* Cd₂PI (R3m), (0001) plane strained biaxially by -1.5%: PBE+D3(BJ) (remark: without LO-TO splitting) highest optical phonon frequency at Γ 319 cm-1
* Na₆AsBi (P-6m2): PET-MAD-S 1.6 (machine-learned potential) (remark: without LO-TO splitting) highest optical phonon frequency at Γ 211 cm-1
* WMoS₄ (P-6m2), (0001) plane strained biaxially by +1.5%: GFN1-xTB (tight binding) (remark: doubtful: it relaxed to a cell whose proportions differ from the given one's by over 8%; without LO-TO splitting) highest optical phonon frequency at Γ 435 cm-1
* L10 iron platinum (P4/mmm), (001) plane strained biaxially by -1.6%: SevenNet-0 (machine-learned potential) (remark: without LO-TO splitting) highest optical phonon frequency at Γ 136 cm-1
* NiCuAl₂ (P4/mmm), (110) plane strained biaxially by -4.5%: PBE (remark: without LO-TO splitting) highest optical phonon frequency at Γ 390 cm-1
* alpha-cristobalite silicon dioxide: non-SCC DFTB (tight binding) (remark: without LO-TO splitting) highest optical phonon frequency at Γ 1179 cm-1 [observed: highest zone-centre phonon 1196 cm⁻¹ (powder, infrared spectroscopy)]
* GaAlN2 (R3m), -1.5% uniaxial strain along [11-20]: PBEsol (remark: without LO-TO splitting) highest optical phonon frequency at Γ 711 cm-1
* zinc-blende ZnS, uniaxially strained by -0.75% along [111]: PBEsol (remark: without LO-TO splitting) highest optical phonon frequency at Γ 283 cm-1 [observed: unstrained ZnS (F-43m): highest zone-centre phonon 277 cm⁻¹ (Raman scattering at room temperature)]